formula	symmetry	system	functional	result	experiment
SrFe4V2O12	R-3, rhombohedral	-	r2SCAN+U	cell volume per atom 11.6 Å³/atom	-
HgZnTe2	P-4m2	-	hybrid DFT (HSE06)	theoretical direct band gap 0.90 eV; theoretical band gap with SOC 0.60 eV	-
Ag5H2F12	P2_1/c, monoclinic	-	DFT (r2SCAN)	shear modulus 17 GPa; Young's modulus 45 GPa	-
Nb4Mn4Fe9Os3Ge4	R3	(11-20) surface	r2SCAN+rVV10	surface energy γ 2.41 J m-2	-
CrS	P42/mmc	-	DFT (r2SCAN)	cell volume per atom 20.2 Å³/atom	CrS (P63/mmc): volume = 14.81 Å³/atom (diffraction)
CrSiO4(TeO3)	R-3m	-	r2SCAN+rVV10	density 3.69 g/cm^3; decomposition energy (negative if stable) 218 meV/atom; cohesion energy 4.88 eV/atom	-
Ti2Ni9Si	R-3m, rhombohedral	-	DFT (r2SCAN)	shear modulus 94 GPa; Young's modulus 246 GPa	-
CaLaPtAuAs2	Pmma	-	DFT (r2SCAN)	magnetic moment 0.00 Bohr magnetons per atom	-